1. VPd (space group Pmma), +0.75% axial strain in the [100] direction: r²SCAN atomic volume 14 Å³/atom
2. TaNbCo<sub>4</sub>Al<sub>6</sub> (space group I4/mmm): optPBE-vdW atomic volume 13 Å³/atom
3. B19 TiAu, (001)-plane biaxial strain: +0.5%: r2SCAN+rVV10 atomic volume 17 Å³/atom; vs observed: unstrained TiAu (Pm-3m): volume 17.23 Å³/atom (diffraction)
4. CsKAg<sub>2</sub>Te<sub>2</sub> (space group P-3m1): HSE06 atomic volume 35 Å³/atom
5. ZnCd<sub>2</sub>C<sub>3</sub>N<sub>6</sub> (space group C2/m), (010)-plane biaxial strain: +2%: optB88-vdW atomic volume 13 Å³/atom
6. NbPt<sub>2</sub> (space group Immm), (001)-plane biaxial strain: +1.6%: r2SCAN+SOC atomic volume 16 Å³/atom; vs observed: unstrained NbPt2 (Immm): volume 15.60 Å³/atom (diffraction)
7. CsK4ClI4 (space group Immm): r²SCAN atomic volume 44 Å³/atom
8. BiGaSe<sub>2</sub>Te (space group P2<sub>1</sub>/m), under 3 GPa pressure: HSE06+D3(BJ) atomic volume 25 Å³/atom
9. rock-salt TaC (space group Fm-3m), (110)-plane biaxial strain: +1.6%: PET-OMat-S (machine-learned potential) atomic volume 11 Å³/atom; vs observed: unstrained TaC (Fm-3m): volume 11.04 Å³/atom (diffraction)
10. La<sub>2</sub>SeS<sub>3</sub> (space group Imm2): PBEsol atomic volume 26 Å³/atom
11. Ti<sub>2</sub>RuNiAl<sub>2</sub> (space group P-6m2): r²SCAN atomic volume 14 Å³/atom
12. RbKAgTiOF<sub>5</sub> (space group Imm2): HSE06 atomic volume 17 Å³/atom
13. AgBaAs (space group P-6m2): optB88-vdW atomic volume 28 Å³/atom; vs observed: AgBaAs (P63/mmc): volume 27.32 Å³/atom (diffraction)
14. HfSnS<sub>2</sub>Se<sub>2</sub> (space group P-3m1), (0001)-plane biaxial strain: -0.5%: r2SCAN+D3(BJ) atomic volume 24 Å³/atom
15. Cs<sub>2</sub>LiAlCl<sub>6</sub> (space group Fm-3m): r²SCAN atomic volume 26 Å³/atom
16. Ta<sub>3</sub>Si<sub>4</sub> (space group I4/mmm): PET-OMat-S (machine-learned potential) atomic volume 15 Å³/atom
17. HfSnS<sub>4</sub> (space group I-4): LDA (remark: doubtful: it relaxed to a cell whose proportions differ from the given one's by over 8%) atomic volume 25 Å³/atom
18. Mg<sub>4</sub>SeTe<sub>3</sub> (space group R3m), (0001)-plane biaxial strain: -2.4%: PBEsol+D3 atomic volume 30 Å³/atom
19. Sc<sub>3</sub>HfZr<sub>2</sub>P<sub>6</sub> (space group C2/m): N12 atomic volume 17 Å³/atom
20. Ta<sub>4</sub>Nb<sub>3</sub> (space group R-3m): SCAN atomic volume 18 Å³/atom
21. KYS<sub>2</sub> (space group P-3m1): PET-OMAD-S+D3(BJ) (machine-learned potential) atomic volume 24 Å³/atom; vs observed: KYS2 (R-3m): volume 25.54 Å³/atom (293 K, diffraction)
22. GeSi5C6 (space group Pmm2): HSE06 atomic volume 11 Å³/atom
23. CuAl<sub>3</sub>P<sub>2</sub>S<sub>2</sub> (space group P-4m2): r²SCAN atomic volume 19 Å³/atom
24. ScTiP (space group P4/nmm): PBEsol atomic volume 16 Å³/atom
25. β-PbO2 (space group P42/mnm): SOGGA atomic volume 14 Å³/atom; vs observed: volume 13.87 Å³/atom (diffraction)
26. Cd<sub>6</sub>Zn<sub>2</sub>SSe<sub>7</sub> (space group P3m1), (0001)-plane biaxial strain: +1.5%: HISS atomic volume 27 Å³/atom
27. MgCu<sub>2</sub>SiSe<sub>4</sub> (space group I-42m): r²SCAN atomic volume 22 Å³/atom; vs observed: MgCu2SiSe4 (Pmn21): volume 21.98 Å³/atom (293 K, diffraction)
28. RbY<sub>2</sub>InS<sub>4</sub> (space group P-6m2): rSCAN atomic volume 26 Å³/atom
29. TaNbMo<sub>2</sub> (space group Fm-3m): PBEsol atomic volume 16 Å³/atom
30. monoclinic PbZn3TeSeS2 (space group Pm, monoclinic): MACE-MPA-0 (machine-learned potential) atomic volume 26 Å³/atom
31. NaSrInF<sub>6</sub> (space group P312), under 10 GPa pressure: PBEsol atomic volume 14 Å³/atom
32. Cs<sub>4</sub>Ca<sub>4</sub>SbPAs<sub>2</sub> (space group I4mm): optPBE-vdW atomic volume 39 Å³/atom